Formula & Symmetry & Case & Functional & Result & expt. \\
\hline
L21 Ni$_{2}$MnSn & - & (110)-oriented surface, t$_{film}$ = 6.3 Å & DFT (LDA) & net moment 1.12 μB/atom & - \\
LaLuO$_{3}$ (lanthanum lutetium oxide) & P2$_{1}$/m, #11 & (100)-oriented surface, t$_{film}$ = 11.9 Å & DFT-r2SCAN & theoretical smallest direct gap 3.781 eV & LaLuO3 (Pnma): optical gap = 5.6 eV (at an unstated temperature, on a single crystal) \\